DFT results

| Crystal | Space group | Theory | Volume per atom [Å³ per atom] | measured |
|---|---|---|---|---|
| Rb4Mg3Hg3Te8 | I222 | r2SCAN+rVV10 | 35.7 | - |
| PrMo2Si2C | P4/mmm | DFT (r2SCAN) | 16.2 | volume = 16.01 Å³/atom (295 K, diffraction) |
| TiW5Re4 | R-3m | DFT (r2SCAN) | 15.4 | - |
| BaAlGe | P63/mmc | DFT (r2SCAN) | 28.4 | - |
| Mg3Rh3In | R-3m | DFT (r2SCAN) | 17.2 | - |
| SmAl2C2 | P-3m1 | DFT (r2SCAN) | 13.3 | - |
| CsInSb4 | Fdd2 | DFT (r2SCAN) | 37.0 | - |
| Ag2CdSnTe4 | Pc | DFT (r2SCAN) | 34.0 | - |
| KBeAs | P63/mmc | r2SCAN+rVV10 | 22.3 | - |
| VS3 | Pnnm | DFT (r2SCAN) | 18.9 | - |
| SrClF3 | P-6m2 | PBE0 | 19.3 | - |
| rock-salt GaAs | Fm-3m | DFT (r2SCAN) | 18.9 | GaAs (F-43m): volume = 22.59 Å³/atom (diffraction) |
| ScIn4S6 | C2/m | DFT (PBEsol) | 22.2 | - |
| ZnSi3As2 | P-3m1 | r2SCAN+rVV10 | 21.1 | - |
| V3Co3O | Fd-3m | DFT (r2SCAN) | 11.1 | - |
| Cu2VTe2 | P-3m1 | HSE06+D3 | 19.7 | - |
| Si2S | P63/mmc | r2SCAN+D4 | 21.8 | - |
| CAsOF7 | P-1 | rev-vdW-DF2 | 13.8 | - |
| chalcopyrite ZnSnN2 | I-42d | DFT (r2SCAN) | 13.5 | - |
| KAuS | Cmcm | r2SCAN+rVV10 | 26.3 | volume = 26.89 Å³/atom (diffraction) |
| PbTi2SnW2O12 | C2 | DFT (r2SCAN) | 12.3 | - |
| Ti3AuN | Pm-3m | DFT (PBEsol) | 13.7 | - |
| AgGaSi2As4 | I-42m | DFT (r2SCAN) | 22.4 | - |
| SnC2 | Pa-3 | DFT (PBEsol) | 12.9 | - |